Computed values

Q: What does PET-OMat-S+D3(BJ) (machine-learned potential) give for AsSI (Pnma) (-1% biaxial strain in the (001) plane)?
A: The energy difference ΔE with respect to the unstrained lattice is 1.087 meV atom⁻¹ and the average in-plane stress (σ_xx + σ_yy)/2 (tensile > 0) is -0.623 GPa.

Q: What does DFT (PBE) give for TiWSe2 (P-3m1)?
A: The volume is 16.9 Å3/atom.

Task: estimate the DFT (PBE) result for TiN (uniaxial ε_[001] = +2%, ε_⊥ = 0).
Answer: N(E) within ~0.2 eV of E_F 0.436 states/eV per atom, mean magnitude of the group velocity on the Fermi surface 6.857 10⁵ m/s, energy difference ΔE with respect to the unstrained lattice 6.305 meV atom⁻¹ and uniaxial stress σ (positive in tension) 10.32 GPa

Task: estimate the SevenNet-0 (machine-learned potential) result for Ag₅InAsO₆ (No. 149) (+0.5% (0001) biaxial strain).
Answer: volume 14.0 Å3/atom

Task: estimate the r2SCAN meta-GGA result for NiPdGe2 (Pmn21) (-3% biaxial strain in the (001) plane).
Answer: longest Ni–neighbour distance in the first coordination sphere 2.962 angstrom and (001) out-of-plane strain 3.591 %

Q: What does GFN1-xTB (tight binding) give for ordered InP₀.₄As₀.₆ (No. 44)?
A: The elastic-constant Debye temperature T_D is 207.4 K.

Task: estimate the PBE+D3(BJ) result for AlB₃P₄ (No. 25) (at 1.5 gigapascals).
Answer: frequency of the lowest Γ-point optical mode (negative values denote imaginary frequencies) -245.2 1/cm

Task: estimate the GFN1-xTB (tight binding) result for WZ AlAs.
Answer: volume 21.7 Å3/atom
Experimentally, AlAs (F-43m) has a volume of 22.67 Å³/atom (diffraction).

Task: estimate the r2SCAN meta-GGA result for HfZr₃Ti₂N₆ (No. 38) (-1.5% (001) biaxial strain).
Answer: calculated VBM–CBM gap 0.00 eV

Task: estimate the DFT (PBEsol) result for CdCu₃S₂Se₂ (No. 156).
Answer: N(E) within ~0.2 eV of E_F 0.679 states/eV per atom

Q: What does DFT (PBEsol) give for PdNi₂ (No. 164) (+1% [0001] uniaxial strain)?
A: The mean strain normal to the load axis is -0.250 %.

Task: estimate the MACE-MPA-0+D3(BJ) (machine-learned potential) result for ordered InSe₀.₂₅S₀.₇₅ (No. 187).
Answer: modulus of rigidity (Hill average) 21.74 GPa, E_VRH 54.57 GPa, largest normal-mode wavenumber at the simulation cell's Brillouin-zone center 301.2 1/cm, ΔE relative to the P3m1 configuration 0.024 meV atom⁻¹ and polycrystalline Poisson's ratio ν (Hill average) 0.255

Task: estimate the LAK result for Mg4S2SeTe (Imma) (Imma order with 46% unlike pairs) (remark: doubtful: it includes the strain energy of another functional's geometry).
Answer: E_f -1.26 eV/atom

Q: What does DFT (PBEsol) give for VAlO₃ (No. 155) (+1.5% (0001) biaxial strain)?
A: The lattice parameter a is 4.992 angstrom, the c is 13.02 angstrom, the volumetric mass density is 4.465 g/cc, the ⟨d_NN⟩ is 1.930 angstrom, the shortest V–neighbor distance in the first coordination shell is 1.973 angstrom and the longest V–neighbour distance in the first coordination sphere is 2.071 angstrom.

Task: estimate the DFT (PBEsol) result for a freestanding sheet of MoSe₂.
Answer: mean 2D Young's modulus 114.2 N/m

Q: What does DFT (PBEsol) give for ZnCdC₂O₆ (No. 148)?
A: The volumetric mass density is 4.773 g/cc, the ⟨d_NN⟩ is 1.475 angstrom, the lattice parameter a is 4.804 angstrom, the c is 15.55 angstrom and the avg. NN distance at the Cd site (6 neighbors) is 2.304 angstrom.